First-principles data

AgAu2Pb (Cmc21), at the lattice parameters of AgAu2Sn by rev-vdW-DF2 (remark: doubtful) -> DOS within ~0.2 eV of E_F 0.369 states/eV per atom
SbSe (Imm2), under biaxial strain of -1.5% in the (010) plane by HSE06+D3(BJ) (remark: doubtful: the k-mesh, or the interpolation on it, may be too coarse) -> DOS within ~0.2 eV of E_F 0.035 states/eV per atom
Co3Ge3PdSi (Cm), under biaxial strain of -0.8% in the (100) plane by HISS -> V/N 13 Å^3/atom
Cu8Si (I4/mmm) by WC (remark: doubtful: the k-mesh, or the interpolation on it, may be too coarse) -> DOS within ~0.2 eV of E_F 0.272 states/eV per atom
CH2ClI (Pna21), under biaxial strain of +0.5% in the (001) plane by r²SCAN+D3(BJ) -> V/N 20 Å^3/atom [experimental value: unstrained CH2ClI (Pna21): volume 20.71 Å³/atom (180 K, diffraction)]
SiTi5 (P-62m), under 5 GPa by DFT-PBEsol -> V/N 15 Å^3/atom
S3SrY2 (P-3m1), initial symmetry P-3m1, configuration 2 by DFT-PBEsol -> V/N 22 Å^3/atom
CoNi2Sn4 (R-3m) by MACE-MPA-0 (machine-learned potential) -> arithmetic mean of the Voigt and Reuss shear moduli 40.93 GPa, Young's modulus E in the Hill approximation 107.9 GPa, elastic stiffness constant C11 145.1 GPa, elastic stiffness constant C12 79.83 GPa, elastic stiffness constant C13 75.26 GPa, elastic stiffness constant C33 137.1 GPa